{"formula": "MgZn2O3", "sg": "I-4m2", "xc": "HSE06@PBE", "calculated minimum direct band gap [eV]": 3.245, "expt.": "MgZn2O3 (alloy, P63mc): band gap = 3.99 eV (film, optical transmission)"}
{"formula": "cubic Hg3SnS4", "sg": "P-43m, cubic", "case": "(001)-plane biaxial strain: +2%", "xc": "DFT (LDA)", "remark": "doubtful: the gap is so narrow that the bands may be inverted", "electron band mass [m0]": 0.27}
{"formula": "trigonal WNbCr2N4", "sg": "P3m1, trigonal", "xc": "DFT (PBEsol)", "average volume per atom [Å³/atom]": 10.9}
{"formula": "triclinic C10H24Cu2N4O8", "sg": "P-1, triclinic", "case": "at a pressure of 2 GPa", "xc": "HSE06+D3(BJ)", "remark": "not the ground state", "calculated bandgap energy [eV]": 3.37}
{"formula": "monoclinic CrNb3", "sg": "C2/m, monoclinic", "xc": "DFT (r2SCAN)", "average DOS within approximately ±0.2 eV of the Fermi level [states/eV per atom]": 0.942, "average Fermi velocity [10⁵ m/s]": 4.342}
{"formula": "tetragonal TlLi2Cl5", "sg": "I4mm, tetragonal", "xc": "B3PW91", "calculated bandgap energy [eV]": 3.72}
{"formula": "triclinic H3Se2", "sg": "P1, triclinic", "xc": "HSE06+D3", "electron band mass [m0]": 0.59}
{"formula": "SrGe5Te6", "sg": "C2/m", "xc": "PET-OMat-S (machine-learned potential)", "lowest optical-branch frequency at the BZ center (negative for an imaginary mode) [cm⁻¹]": -86.46}
{"formula": "trigonal ordered W0.5Mo0.5Se0.25Te1.75", "sg": "P3m1, trigonal", "case": "[1-100] axis strained uniaxially by -1%", "xc": "TASK", "electron band mass [m0]": 0.72}
{"formula": "monoclinic VTi3O8", "sg": "Pm, monoclinic", "xc": "hybrid DFT (HSE06)", "calculated bandgap energy [eV]": 2.65}
{"formula": "triclinic ordered Mg1.5Zn0.5PbS2Se", "sg": "P1, triclinic", "xc": "DFT (r2SCAN)", "calculated minimum direct band gap [eV]": 2.361}
{"formula": "trigonal OsV2", "sg": "P-3m1, trigonal", "xc": "WC", "average DOS within approximately ±0.2 eV of the Fermi level [states/eV per atom]": 0.635, "average Fermi velocity [10⁵ m/s]": 4.885}
{"formula": "hexagonal RuSc6Se2", "sg": "P-62m, hexagonal", "case": "at a pressure of 12 GPa", "xc": "DFT (r2SCAN)", "average DOS within approximately ±0.2 eV of the Fermi level [states/eV per atom]": 0.826}
{"formula": "cubic Sn3P4", "sg": "P-43m, cubic", "case": "(111)-plane biaxial strain: +1.6%", "xc": "DFT (LDA)", "threshold energy for strong absorption (10 per micrometer) [eV]": 1.415, "optical reflectivity at a wavelength of 589 nm [%]": 48.47, "refractive index at a wavelength of 589 nm": 4.714, "extinction coefficient κ (λ = 589 nm)": 1.985, "refractive index at a wavelength of 193 nm": 0.930, "extinction coefficient κ (λ = 193 nm)": 2.442}
{"formula": "trigonal PbSr5Se6", "sg": "P-31m, trigonal", "xc": "DFT (PBEsol)", "hole effective mass (harmonic mean over directions) [m0]": 0.547, "G_H [GPa]": 25.65, "modulus of elasticity (Hill average) [GPa]": 64.78, "elastic stiffness constant C11 [GPa]": 71.89, "elastic stiffness constant C12 [GPa]": 33.13}
{"formula": "monoclinic Bi2FeF8", "sg": "C2/m, monoclinic", "case": "(001)-plane biaxial strain: +1.5%", "xc": "hybrid DFT (HSE06)", "magnetic moment [μB/atom]": 0.36}
{"formula": "tetragonal CoSr2O3Cl", "sg": "P4/nmm, tetragonal", "case": "spin-polarized, FM", "xc": "DFT (PBEsol)", "average DOS within approximately ±0.4 eV of the Fermi level [states/eV per atom]": 0.566, "spin polarization ratio near the Fermi energy [%]": -48.38, "highest spin moment of any atom [μ_B]": 1.861, "expt.": "CoSr2O3Cl (P4/nmm): ordered moment = 2.82 μB (for Co, 3 K, neutron powder diffraction)"}
{"formula": "tetragonal InRh6Ir", "sg": "P4/mmm, tetragonal", "case": "+3% [001] uniaxial strain, lateral dimensions fixed", "xc": "hybrid DFT (HSE06)", "average DOS within approximately ±0.2 eV of the Fermi level [states/eV per atom]": 0.606}
{"formula": "tetragonal Sr2CaPBi", "sg": "P4/mmm, tetragonal", "xc": "PET-OMAD-S (machine-learned potential)", "remark": "without LO-TO splitting", "highest optical phonon frequency at Γ [cm⁻¹]": 344}
{"formula": "tetragonal vanadyl phosphate", "sg": "P4/nmm, tetragonal", "case": "P4/n before relaxation", "xc": "hybrid DFT (HSE06)", "remark": "doubtful: it relaxed to a cell whose proportions differ from the given one's by over 8%", "Debye characteristic temperature from elastic data [K]": 431.8}
{"formula": "rhombohedral SrPb4Te5", "sg": "R-3m, rhombohedral", "xc": "hybrid DFT (HSE06)", "calculated minimum direct band gap [eV]": 1.469}
{"formula": "tetragonal NiFeZr6", "sg": "I4/mmm, tetragonal", "xc": "optPBE-vdW", "average DOS within approximately ±0.2 eV of the Fermi level [states/eV per atom]": 1.068, "spin polarization ratio near the Fermi energy [%]": -2.98, "highest spin moment of any atom [μ_B]": 0.710}
{"formula": "Ca2Rh3Pt", "sg": "R-3m", "case": "at 2.5 GPa", "xc": "DFT (PBEsol)", "average volume per atom [Å³/atom]": 17.2}
{"formula": "monoclinic WMoSb3", "sg": "Cm, monoclinic", "case": "at a pressure of 1 GPa", "xc": "PET-OMat-S (machine-learned potential)", "average volume per atom [Å³/atom]": 21.4}